Within r2SCAN, Ti5SiSb2 [I4/mcm] is found to have a cell volume per atom of 17.3 Å³/atom.

Within r2SCAN+rVV10, Nb4MoGaSn2 [I4/mcm] is found to have a cell volume per atom of 17.9 Å³/atom.

TlHf2C [R-3m] was studied in r2SCAN, where its cell volume per atom equals 17.7 Å³/atom.

Within r2SCAN, Zr3S4 [R3m] (no spin) is found to have a cell volume per atom of 20.3 Å³/atom.

GaRb2CsOS2 [P2_1/c] was studied in r2SCAN, where its cell volume per atom equals 28.7 Å³/atom.

Within r2SCAN, Fe4MnNb3Sb4 [P-43m] is found to have a cell volume per atom of 17.4 Å³/atom.

Within r2SCAN, Ti4ZnB6 [Cmmm] is found to have a cell volume per atom of 9.7 Å³/atom.

OsFeNb2Sb2 [P-4m2] was studied in r2SCAN, where its cell volume per atom equals 18.7 Å³/atom.

Within r2SCAN, ordered K7Mg6.5Zn0.5H8F13 [P-42m] is found to have a cell volume per atom of 12.6 Å³/atom.

Within r2SCANh, Ti4Cu3Li2Na3O12 [C2/m] is found to have a cell volume per atom of 10.7 Å³/atom.

Within r2SCAN, Tm3Au3Sb4 [I-43d] is found to have a cell volume per atom of 23.6 Å³/atom.

Within HSE06+D3, AlInHgSe4 [I-4] is found to have a cell volume per atom of 26.3 Å³/atom.

Within r2SCAN+rVV10, NiSeS [Imma] is found to have a cell volume per atom of 18.2 Å³/atom.

Sc2LaTe4 [Cmcm] was studied in r2SCAN+rVV10, where its cell volume per atom equals 29.9 Å³/atom.

Within r2SCAN+rVV10, SnCaN2 [I-42d] is found to have a cell volume per atom of 15.5 Å³/atom.

Within r2SCANh, Li5Sc4MoIr4AuSn5 [I-4] is found to have a cell volume per atom of 16.5 Å³/atom.

Within r2SCAN, Mg3BaGeN4 [Cm] is found to have a cell volume per atom of 13.7 Å³/atom.

HgCu2SiTe2Se2 [C2] was studied in r2SCAN+rVV10, where its cell volume per atom equals 24.8 Å³/atom.

Ta2O3F3 [Pm-3m] was studied in r2SCAN, where its cell volume per atom equals 15.4 Å³/atom.

Within r2SCAN+rVV10, InSbS3 [P21/m] is found to have a cell volume per atom of 26.6 Å³/atom.

lithium niobate [Pnma] was studied in HSE06, where its cell volume per atom equals 10.5 Å³/atom. Experiment gives LiNbO3 (R3c) a volume of 10.62 Å³/atom (300 K, diffraction).

Within HSE06, ordered Sn0.2Si0.8Se1.2S0.8 [I-4] is found to have a cell volume per atom of 38.1 Å³/atom.

Li3BC2 [P-3m1] was studied in vdW-DF-cx, where its cell volume per atom equals 9.6 Å³/atom.

V3IrO9 [C2/c] was studied in r2SCAN+U, where its cell volume per atom equals 15.4 Å³/atom.

Within r2SCAN, ordered Mg0.25Cd0.75 [Pm-3m] is found to have a cell volume per atom of 21.2 Å³/atom. When Mg0.25Cd0.75 (P63/mmc) is measured, the volume is 21.22 Å³/atom (diffraction).

TlB4N4 [P2/m] was studied in r2SCAN+rVV10, where its cell volume per atom equals 12.4 Å³/atom.

Ge2O3 [R-3c] was studied in HSE06, where its cell volume per atom equals 17.3 Å³/atom.

Within r2SCAN+rVV10, Sr5P3H [P63/mcm] is found to have a cell volume per atom of 25.6 Å³/atom.

CoFeMn4As4 [I222] was studied in r2SCAN, where its cell volume per atom equals 19.1 Å³/atom.

Within r2SCAN, Ca3Bi2O6 [P21/c] is found to have a cell volume per atom of 17.1 Å³/atom.

Within r2SCAN+rVV10, NaSrCu2Sb2 [P-3m1] is found to have a cell volume per atom of 24.7 Å³/atom.

NaTaO2 [P63/mmc] was studied in r2SCAN, where its cell volume per atom equals 10.8 Å³/atom.